Calculated properties

| Formula | Space group | Case | experiment | Theory | Remark | Result |
|---|---|---|---|---|---|---|
| Ga₅Al₃As₄Sb₄ | Cm | mercury dopant on a gallium site (site 4 of 5), 20% Hg substitution | - | HSE06 hybrid DFT | - | calculated gap between filled and empty levels 0.000 eV |
| stannite-type CZTS | - | titanium dopant on a copper site, 1/8 substitution | - | r2SCANh | doubtful: the moment doesn't fit the electron count, so bands are partly filled on this k-mesh | calculated gap between filled and empty levels 0.000 eV; net spin moment of the cell 2.25 μB; largest spin moment on one atom 1.413 μB |
| In₅AlN₆ | P3m1 | neutral aluminum on the indium site (site 4 of 5), 36 atoms per supercell | - | TPSS | - | calculated gap between filled and empty levels 0.000 eV |
| Ga2S2Te | I41md | V substituting for Ga, 1 in 12 | - | HSEsol | - | calculated gap between filled and empty levels 1.978 eV; net spin moment of the cell 2 μB; largest spin moment on one atom 1.834 μB |
| VB₂F₈ | C2/m | oxygen dopant on a fluorine site (site 3 of 3), 3.12% O substitution | - | HSE12s | - | calculated gap between filled and empty levels 3.356 eV; net spin moment of the cell 11 μB; largest spin moment on one atom 2.482 μB |
| MgCd₂Hg₄Te₇ | P1 | - | - | SCAN+rVV10 | - | calculated gap between filled and empty levels 0.000 eV |
| ordered Sn₀.₁Ge₀.₂Si₀.₇ | P1 | neutral vacant germanium site (site 2 of 2), 30 atoms per supercell | - | r2SCAN meta-GGA | - | calculated gap between filled and empty levels 0.000 eV |
| CsCd₄P₃ | P4/mmm | neutral vacant phosphorus site (4-fold site), 32 atoms per supercell | - | DFT-LDA | - | calculated gap between filled and empty levels 0.000 eV |
| triclinic copper tungstate | - | - | ordered moment 0.67 μB (triclinic cuproscheelite, for Cu) | PBE0 | not the ground state | calculated gap between filled and empty levels 3.698 eV; largest spin moment on one atom 0.784 μB |
| Bi₂Sb₄S₂Te₇ | P3m1 | neutral vacant tellurium site (site 3 of 7), 45 atoms per supercell | - | HSE06+D3(BJ) | - | calculated gap between filled and empty levels 0.187 eV |
| SnGe₇Si₄ | Pm | neutral vacant germanium site (site 4 of 7), 24 atoms per supercell | - | DFT (PBEsol) | - | calculated gap between filled and empty levels 0.000 eV |
| Ga₆PAs₂Sb₃ | P3m1 | - | - | HSE06 hybrid DFT | - | calculated gap between filled and empty levels 0.062 eV |
| MoIn2SbO8 | Cmmm | neutral O vacancy (next to 1 In, 1 Mo and 1 Sb), 24-atom cell | - | DFT-LDA | not the ground state | calculated gap between filled and empty levels 0.000 eV |
| MnCu₂TeO₆ | R3 | neutral vacant copper site (3-fold site), 40 atoms per supercell | - | r2SCAN meta-GGA | doubtful | calculated gap between filled and empty levels 0.000 eV |
| In₃AlAs₂Sb₂ | Pmm2 | neutral indium on the antimony site (next to 4 In), 32 atoms per supercell | - | HSE06 hybrid DFT | - | calculated gap between filled and empty levels 0.000 eV; largest spin moment on one atom 0.000 μB |
| ZnBF₅ | C2/c | gold dopant on a zinc site, 1/4 substitution | - | RS-DDH | - | calculated gap between filled and empty levels 6.683 eV; net spin moment of the cell 1 μB; largest spin moment on one atom 0.650 μB |
| copper metasilicate | Pmma | - | - | HSE06+D3(BJ) | not the ground state | calculated gap between filled and empty levels 3.820 eV; largest spin moment on one atom 0.777 μB |
| Rb₂CuAuCl₆ | I4/mmm | neutral vacant gold site, 40 atoms per supercell | - | HSE06 hybrid DFT | doubtful | calculated gap between filled and empty levels 0.000 eV |
| Sc₂S₂BrI | Pmm2 | tellurium dopant on a bromine site, 1/4 substitution | - | HSE06+D3(BJ) | - | calculated gap between filled and empty levels 1.276 eV; net spin moment of the cell 1 μB; largest spin moment on one atom 0.569 μB |
| monoclinic double perovskite Sr₂CaMoO₆ | - | silver dopant on a calcium site, 1/4 substitution | - | RS-DDH | - | calculated gap between filled and empty levels 1.699 eV; net spin moment of the cell 1 μB; largest spin moment on one atom 0.505 μB |
| iron chromite | Cmcm | neutral chromium on the iron site, 42 atoms per supercell | - | r2SCAN meta-GGA | doubtful | calculated gap between filled and empty levels 0.343 eV |
| CaOF | C2/m | chlorine dopant on an oxygen site, 1/8 substitution | - | r2SCAN meta-GGA | - | calculated gap between filled and empty levels 1.874 eV |
| AgNCO | P21/m | Be substituting for N, 1 in 12 | - | HSE06+D3(BJ) | - | calculated gap between filled and empty levels 1.272 eV; net spin moment of the cell 1 μB; largest spin moment on one atom 0.086 μB |
| ScAg3As2O8 | C2/m | N substituting for O (site 1 of 3), 1 in 16 | - | DFT-LDA | - | calculated gap between filled and empty levels 0.000 eV |
| fergusonite yttrium niobate | - | lanthanum dopant on a niobium site, 1/4 substitution | - | DD-r2SCANH | - | calculated gap between filled and empty levels 3.269 eV; net spin moment of the cell 2 μB; largest spin moment on one atom 0.513 μB |
| HgGa₄Sb₄Se | Cm | tellurium dopant on an antimony site (site 4 of 4), 1/12 substitution | - | HSE06 hybrid DFT | - | calculated gap between filled and empty levels 0.000 eV |
| MgCdZn₂Se₄ | P3m1 | indium dopant on a zinc site (site 1 of 2), 1/8 substitution | - | HSE06 hybrid DFT | - | calculated gap between filled and empty levels 0.000 eV |
| Cd₃Hg₂Se₂Te₃ | Cm | - | - | DFT (PBEsol) | - | calculated gap between filled and empty levels 0.016 eV |
| In4N3P | Pm | S substituting for P, 1 in 4 | - | DFT (PBEsol) | - | calculated gap between filled and empty levels 0.000 eV |
| GeSi3 | Cmcm | Bi substituting for Ge, under +2.4% of biaxial strain in the (010) plane, 1 in 8 | - | vdW-DF-cx | - | calculated gap between filled and empty levels 0.000 eV |
| MgCd₂ZnO₄ | P1 | neutral vacant zinc site, 32 atoms per supercell | - | r2SCAN0 | - | calculated gap between filled and empty levels 1.384 eV; net spin moment of the cell 2 μB; largest spin moment on one atom 0.711 μB |
| ilmenite cadmium metastannate | R3̄ | erbium dopant on a tin site, 1/8 substitution | - | r2SCAN meta-GGA | - | calculated gap between filled and empty levels 0.928 eV |